Formula	Space group	Case	measured	Method	Remark	Result
rhombohedral FeAuF6	R-3	(10-10) plane strained biaxially by +1.6%	-	MACE-MPA-0 (machine-learned potential)	without LO-TO splitting	maximum zone-center phonon frequency (no LO-TO splitting) 614 1/cm
tetragonal La2W4SiGe3C2	I4mm	-1.6% [110] uniaxial strain	-	DFT-r2SCAN	-	electronic density of states near the Fermi level (within about 0.4 eV) 0.407 states/eV per atom; strain energy 5.375 meV atom⁻¹; tension-positive uniaxial stress -6.335 GPa
rhombohedral La2AlGaO6	R-3	-	-	vdW-DF3-opt2	doubtful	hole conductivity effective mass (directional harmonic mean) 1.653 m₀
trigonal CsTiO6Cl	P312	(0001) plane strained biaxially by +2.4%	-	DFT-r2SCAN	-	perpendicular strain ε⊥ along the (0001) normal -1.190 %
ReRh2	Cmcm	-2% biaxial strain in the (010) plane	-	WC	-	electronic density of states near the Fermi level (within about 0.2 eV) 0.613 states/eV per atom
cubic Mn3Sn	Pm-3m	-	Mn3Sn (P63/mmc): ordered moment = 2.54 μB (single crystal, for Mn, single-crystal neutron diffraction at 300 K)	DFT-HSE06	not the ground state	electronic density of states near the Fermi level (within about 0.2 eV) 0.560 states/eV per atom; DOS spin polarization near EF -51.89 %; largest local magnetic moment (spin contribution) 4.429 Bohr magnetons
cubic LiSrZrAu	F-43m	-	-	SCAN+rVV10	-	electronic density of states near the Fermi level (within about 0.2 eV) 0.760 states/eV per atom; ⟨vF⟩ 2.586 10⁵ m/s
monoclinic CsRbH4P2	Pm	-	-	B3PW91	-	theoretical smallest direct gap 3.376 eV
orthorhombic BiSeCl	Pmmn	-	-	HSE06+D3	-	lowest zone-centre optic mode frequency (negative when imaginary) -46.28 1/cm
hexagonal MnCoGe	P6_3/mmc	(10-10) plane strained biaxially by +2.4%	-	DFT-HSE06	without LO-TO splitting	maximum zone-center phonon frequency (no LO-TO splitting) 254 1/cm
tetragonal YPd5Sb	P4/mmm	-	-	SevenNet-0 (machine-learned potential)	without LO-TO splitting	maximum zone-center phonon frequency (no LO-TO splitting) 179 1/cm
trigonal PbGe4C	P3m1	in the SnGe4C lattice	-	DFT (LDA)	without LO-TO splitting	maximum zone-center phonon frequency (no LO-TO splitting) 631 1/cm
monoclinic BiSbTe2Cl2	Pm	-	-	rVV10	-	formation enthalpy -0.63 eV/atom
Ba3V2O8	R-3m	-	volume = 15.88 Å³/atom (diffraction)	revPBE0	-	volume per atom 16.3 Å^3/atom
monoclinic Ag2HgSiSeTe3	Cm	-	-	DFT (LDA)	without LO-TO splitting	maximum zone-center phonon frequency (no LO-TO splitting) 376 1/cm
monoclinic WHf2S2Se4	C2	-	-	r2SCAN+rVV10	-	lowest zone-centre optic mode frequency (negative when imaginary) 66.58 1/cm